With DD-PBE0 on r²SCAN+rVV10 geometries, we obtain for perovskite SrTiO₃ with 3 Sr replaced by Ba in a supercell of 4 formula units (lowest arrangement found, (001) film at +2% biaxial strain, space group Pmm2) (remark: not checked against measurements; for one orientation of the dopants) a computed bandgap of 3.84 eV.
Calculations on the Mo/Si-terminated tetragonal MoSi₂(110) surface with an adsorbed NH₂ layer (lateral cell area: 1.25 nm²) with rev-vdW-DF2 yield a φ (coverage 7.2 nm⁻²) of 2.73 eV, a mean Bader charge per adsorbate at 7.2 per nm² of -0.70 e, a φ (coverage 8.8 nm⁻²) of 2.79 eV and a mean Bader charge per adsorbate at 8.8 per nm² of -0.68 e.
With r²SCAN, we obtain for Al on Li's site paired with one Li vacancy in Al3Li (space group Pm-3m) (remark: not checked against measurements) an E_b for Li vacancy and Al on Li's site (positive means attraction) of 0.01 eV.
With optB88-vdW//rev-vdW-DF2, we obtain for the reaction SiF2I* → SiFI* + F* on Si-terminated ZrSi2(021) (axes c < a < b) (remark: not checked against measurements) a reaction energy for separately adsorbed reactants and products of -0.11 eV.
When IrSi (Pnma) is measured, the work function is 5.08 eV (photoemission in UHV). Calculations on the IrSi(102) surface (space group Pnma, No. 62) (outer planes as cut: Si/Ir/Ir/Si at depths of 0.0/0.6/1.1/1.7 Å, axes: 5.6 × 3.3 × 6.3 Å) with r²SCAN+rVV10//rev-vdW-DF2 (remark: not checked against measurements) yield a work function of 4.97 eV.
With r²SCAN-D4/SMD//B3LYP-D4 with no outer waters and a literature proton hydration energy, we obtain for the reaction [Ru(C₃H₂O₄)(H₂O)₄]⁺(aq) ⇌ [Ru(C₃H₂O₄)(OH)(H₂O)₃](aq) + H⁺(aq) (ligand, in any protonation state: malonate) (remark: the same calculation in ωB97M-V/SMD missed its lab check; the method's mean absolute error on like measurements is 4.0 log units) a pK_a at 25 °C of -1.2.
Calculations on GeCl4 adsorbed on buckled-dimer p(2×2) phase of the clean (100) face of silicon (slab cell with a surface area of 1.18 nm²) with optB88-vdW//r²SCAN+rVV10 (remark: not checked against measurements; a lower, reacted state exists) yield an E_ads of the molecule (negative = bound) of -0.59 eV.
Calculations on an O atom (neighbours Ga at 1.82 Å (which has 4 O), Ga at 1.92 Å (5 O), Zn at 1.92 Å (4 O)) in amorphous In-Ga-Zn oxide (In:Ga:Zn = 2:1:2) (defect-free, quenched sample 1) with HSE06 ΔSCF on r²SCAN geometries (remark: not checked against measurements; a learned potential made the glass) yield an E_B(O 1s) − ⟨E_B(O 1s, defect-free film)⟩ of 0.48 eV.
With LAK on r²SCAN geometries, we obtain for an O atom (bonded to 2 In, 1 Ga and 1 Zn; 2.69 Å from the defect) at an O vacancy holding one H (charge +1; as H on metal; the missing O was bonded to 2 In and 1 Ga; nearest metals Ga at 1.5 Å, In at 2.2 Å, In at 2.7 Å, Ga at 3.5 Å and Ga at 3.6 Å) in amorphous InGaZnO₄ generated with a cooling rate of 270 K/ps (remark: such values missed their lab check; a learned potential made the glass) a ¹⁷O quadrupole coupling constant (C_Q) of 3.86 MHz.
With r²SCAN-D4//ωB97X-D3(BJ), we obtain for the gas-phase dissociation BMe(NMe2) → BMe + NMe2 (remark: not checked against measurements) a 0 K bond dissociation energy of 4.33 eV.
Calculations on the gas-phase dissociation SbH2(NEtMe) → SbH2 + NEtMe with PBE0-D3(BJ)//ωB97X-D3(BJ) (remark: not checked against measurements) yield a 0 K bond dissociation energy of 1.91 eV.
With r²SCAN with spin–orbit coupling, we obtain for CrB-type YSi (space group Cmcm) (remark: not checked against measurements) a (ρ₀λ)_a, constant mean free path of 58.6 ×10⁻¹⁶ Ω m², a ρ₀λ product along b (constant mean free path approximation) of 33.4 ×10⁻¹⁶ Ω m², a ρ₀λ product along c (constant mean free path approximation) of 8.21 ×10⁻¹⁶ Ω m² and a direction-averaged ρ₀λ product (constant mean free path approximation) of 17.8 ×10⁻¹⁶ Ω m².
Calculations on the post-reactive complex in the gas-phase abstraction reaction of AlH(CH₃)₂ with NH₂ to give AlH(CH₂)(CH₃) and NH₃ (spin doublet) with PW6B95-D3(BJ)//ωB97X-D3(BJ) (remark: not checked against measurements) yield an enthalpy relative to the separated reactants at 298 K of -131.2 kJ/mol.
Calculations on the surface reaction CH₂OH* → CHOH* + H* on the Si-terminated PtSi(011) surface (axes b < a < c) with harmonic transition-state theory on RPBE//rev-vdW-DF2 (remark: the barrier may be too low, as DFT didn't follow the whole path) yield a log10 k_f(200 °C) in s⁻¹ of -1.5, a log10 k_f(300 °C) in s⁻¹ of 1.0, a log10 k_f(400 °C) in s⁻¹ of 2.7 and a log10(k_rev/s⁻¹) at 300 °C, per site at unit coverages of 4.5.
Calculations on a Ge dangling bond (backed by two Ge and one O) near the interface of GeO2 on Ge(001) (0.9 Å into the Ge from interface 1, total charge 0, reaction: Ge-H + H′2 → Ge-H′ + HH′) with HSE06 (remark: one path at one site in one model; an end point may not be fully relaxed; not checked against measurements) yield an E(initial) w.r.t. isolated passivated site (q = 0) + gas-phase H₂ of 0.44 eV and a product-state energy referenced to the isolated neutral passivated defect and gaseous H₂ of 0.25 eV.
With r²SCAN+rVV10, we obtain for the reaction Sn-O + HF → Sn-F + H-O of one molecule with one Sn-O bond in amorphous SnO2 (at one 1.97 Å bond picked for a low product, with the attacked Sn bonded to 5 O, and the leaving O to 2 Sn at an angle of 142° to the bond, in the product) (remark: a learned potential made the glass; other bonds change too; the molecule splits at another bond first; the attacked bond doesn't fully break) a Sn(attacked)–O(leaving) distance of 2.08 angstrom, a Sn···F separation of the attacked centre and the guest molecule's F of 2.18 angstrom, a F–H distance (F from the molecule, H the transferred atom) of 3.48 angstrom and a distance between the leaving O and the transferred H of 1.02 angstrom.